Calculated properties

According to vdW-DF2, cubic ZrO2 (Fm-3m) has an energy of formation of -3.7 eV/atom. When ZrO2 (phase not stated) is measured, the formation enthalpy is -1097 kJ/mol (298 K).
At the PET-OMat, Reuss's bound at 300 K, on a structure that the potential relaxed and DFT didn't level, barium magnesium fluoride (BaMgF4) (Cmc2_1) shows a bulk modulus of 52 GPa. Measurements on it find a bulk modulus of 60.65 GPa (orthorhombic, 293 K, adiabatic, Hill average of measured single-crystal constants, ultrasonic pulse).
According to r2SCAN+rVV10, palladium (Pd) has a spin moment of Pd of 0.44 μB.
At the vdW-DF-cx level, vanadium aluminum carbide MAX phase shows a longitudinal speed of sound of 8.58 km/s, a transverse speed of sound of 5.27 km/s and a Debye temperature of 761 K. As measured, it has a longitudinal speed of sound of 7.989 km/s (polycrystal, ultrasonic speeds of sound), a transverse speed of sound of 4913 m/s (211 MAX phase) and a Debye temperature of 658 K (211 MAX phase, calorimetric).